DFT results

Within r²SCAN+D3(BJ), InAlS3 (space group C2/m) is found to have a formation energy of -0.99 eV/atom.
Within GW (G0W0@LDA), fluorite-type SrCl2 (space group Fm-3m) (+2.4% biaxial strain in the (111) plane, other dimensions held) is found to have a calculated band gap of 7.44 eV. Experimentally, unstrained SrCl2 (Fm-3m) has a band gap of 7.5 eV.
LiBaP (space group P63/mmc) was studied in LDA, where its formation energy equals -0.97 eV/atom.
Within SCAN+rVV10, zircon-type yttrium vanadate is found to have a volume of 13.2 Å³/atom. In experiments on it, the volume is 13.28 Å³/atom (diffraction).